DFT results

Crystal, Space group, Case, Method, Remark, Result, measured
Ir4NiSi10, "I4/m, tetragonal", -, LDA (VWN), -, mean density of states in a window of roughly ±0.4 eV centred on EF 0.296 states/eV per atom, -
zinc-blende ZnS, -, +1% uniaxial strain along [111], Stillinger-Weber (force field), -, strain-induced change in total energy 0.389 meV/atom; uniaxial normal stress (compression negative) 0.512 GPa, -
LiNa2CuTe2, "P-6m2, hexagonal", -, DFT (PBEsol), -, single-crystal elastic constant C33 25.26 GPa; single-crystal elastic constant C44 13.08 GPa, -
Al2PAs, "Cm, monoclinic", on the lattice of Ga2PAs, PBEsol+D3(BJ), -, calculated energy band gap 1.35 eV, -
CuZnO2, P3m1, -, DFT (PBE), doubtful: it includes the strain energy of another functional's geometry, ΔE (vs. R3m phase) 2.11 meV/atom, -
Ti3Sn, "Pm-3m, cubic", -0.75% uniaxial strain along [001], DFT (PBEsol), -, average volume per atom 17.4 Å^3/atom, -
chalcopyrite ZnSnP2, "I-42d, tetragonal", -, DFT (PBE), -, average volume per atom 23.7 Å^3/atom, -
CaTiMoO6, "P312, trigonal", +1% uniaxial strain along [0001], DFT (PBE), -, average volume per atom 13.1 Å^3/atom, -
InSeBr, "Pnma, orthorhombic", -, MS2, -, calculated energy band gap 1.50 eV, -
InGa3Al2N6, "P3m1, trigonal", -2.25% biaxial strain in the (0001) plane, DFT (PBEsol), -, average electron effective mass 0.22 m_e, -
MgPbO3, R3c, -, DFT (PBE), -, K0 118 GPa, -
B1 AlN, -, -, optB86b-vdW, -, average volume per atom 8.3 Å^3/atom, AlN (P63mc): volume 10.43 Å³/atom (diffraction)
ReMn5Pt2, "P4/mmm, tetragonal", -, r2SCAN+rVV10, doubtful: it includes the strain energy of another functional's geometry, formation energy -0.25 eV per atom, -
ZrSnSe4, P2/m, -, DFT-LDA, -, calculated energy band gap 0.00 eV, -
GeSi7, "Cm, monoclinic", started as P1, GFN1-xTB (tight binding), -, average volume per atom 22.3 Å^3/atom, -
Sc3InN4, Pm-3m, -, MACE-MPA-0 (machine-learned potential), -, lowest zone-center optical phonon frequency (negative if imaginary) 160.4 1/cm, -
AlV, "P4/mmm, tetragonal", -, WC, -, mean density of states in a window of roughly ±0.2 eV centred on EF 0.734 states/eV per atom; average Fermi velocity 3.581 10⁵ m/s, -
WMo3Te8, "Imm2, orthorhombic", +0.5% uniaxial strain along [001], rev-vdW-DF2, -, unit-cell edge length a 3.531 Å; b 28.11 Å; c-axis lattice parameter 6.154 Å; mass per unit volume 8.115 g/cm³; average nearest-neighbor distance 2.733 Å; shortest Mo–neighbor distance in the first coordination shell 2.731 Å, -
Mn5NiSnGe, "Amm2, orthorhombic", -, DFT-LDA, -, calculated energy band gap 0.00 eV, -
SnSTe, "P2_1/m, monoclinic", +3% biaxial strain in the (010) plane, DFT-LDA, -, calculated energy band gap 0.00 eV, -
HfZr, P-6m2, at 3 GPa, TPSS, -, mean density of states in a window of roughly ±0.2 eV centred on EF 0.858 states/eV per atom; average Fermi velocity 3.156 10⁵ m/s, -
TiTa2NbC4, "P2/m, monoclinic", +0.8% uniaxial strain along [010], DFT (PBE), -, longest center-to-vertex distance in the C coordination polyhedron 2.239 Å; average Poisson strain -0.171 %, -
BC8 Sn, -, -2% uniaxial strain along [001], PET-MAD-S 1.6 (machine-learned potential), -, strain-induced change in total energy 2.208 meV/atom; uniaxial normal stress (compression negative) -1.104 GPa, -
TiHfC2, "R3m, rhombohedral", -, rev-vdW-DF2, -, lowest zone-center optical phonon frequency (negative if imaginary) 121.3 1/cm, -